Simulation summary

According to PET-OMAD-S (machine-learned potential), BaSrHf₂O₆ (space group Fm3̄m) (+3% equibiaxial strain in (001), other strain components zero) has a strain-induced change in total energy of 29.71 meV per atom and a ⟨σ_∥⟩ (tension positive) of 10.44 GPa.
According to SevenNet-0 (machine-learned potential), Zr2V (space group P-6m2) has a heat of formation of 0.31 eV atom⁻¹.
At the SevenNet-0+D3(BJ) (machine-learned potential) level, trigonal Te (space group P3121) (+1.5% biaxial strain in the (10-10) plane, other dimensions held) (remark: doubtful) shows a lowest optical phonon frequency at Γ (imaginary shown as negative) of 21.24 cm⁻¹.
According to r2SCAN, Ba2LaTaO6 (space group R-3) (+4.5% biaxial strain in the (0001) plane, other dimensions held) has a strain-induced change in total energy of 56.62 meV per atom and a ⟨σ_∥⟩ (tension positive) of 10.98 GPa.
At the LDA level, Ga₂CS (space group P3m1) shows a heat of formation of -0.09 eV atom⁻¹.
At the PBE level, fluorite-type vanadium dihydride shows a mean atomic volume of 6.2 Å³/atom. When it is measured, the volume is 6.49 Å³/atom (diffraction).
At the PET-OMat-S (machine-learned potential) level, In₄Al₃P₃As₄ (space group R3m) (biaxial ε_∥ = +1%, (0001) plane) shows a strain-induced change in total energy of 2.009 meV per atom and a ⟨σ_∥⟩ (tension positive) of 1.235 GPa.
At the PET-OMAD-S (machine-learned potential) level, Zn3SSeTe (space group Imm2) shows a heat of formation of -0.60 eV atom⁻¹.
At the SevenNet-0 (machine-learned potential) level, MgZn2S2Se (space group P3m1) shows a heat of formation of -0.95 eV atom⁻¹.
According to CHGNet 0.3.0 (machine-learned potential), a 2D form of carbon (C) (uniaxial strain ε_yy = +1%, y in-plane and ⊥ shortest lattice vector) has a strain-induced change in total energy of 1.489 meV per atom and a uniaxial membrane stress (negative in compression) of 2.076 N/m.
According to LDA, ordered MoS₀.₂₅Se₁.₇₅ (space group Cm) (uniaxial [010] strain of -0.8%) (remark: doubtful) has an average electron effective mass of 0.52 mₑ.
At the LAK level, ordered Sn₀.₃₇₅Si₀.₆₂₅ (space group P4̄3m) (at p = 2 GPa) shows a hole effective mass m_h* harmonically averaged over directions of 0.179 mₑ.
According to r2SCAN, Ti₈Al₄CN₃ (space group P3̄m1) (biaxial ε_∥ = +2%, (0001) plane) has a strain component in the direction normal to (0001) of -1.154 %.
At the r2SCAN level, Sr₂PbSnO₆ (space group Fm3̄m) shows a heat of formation of -2.15 eV atom⁻¹.
At the PET-OMat-S (machine-learned potential) level, ordered AlP₀.₈₇₅Sb₀.₁₂₅ (space group Cm) shows a Voigt–Reuss–Hill shear modulus of 42.03 GPa and an aggregate Young's modulus Y (VRH) of 106.3 GPa.
At the GW (G₀W₀@PBE) level, SnSiO4 (space group Cmmm) (-1.6% biaxial strain in the (100) plane) shows a computed band-gap energy of 4.03 eV.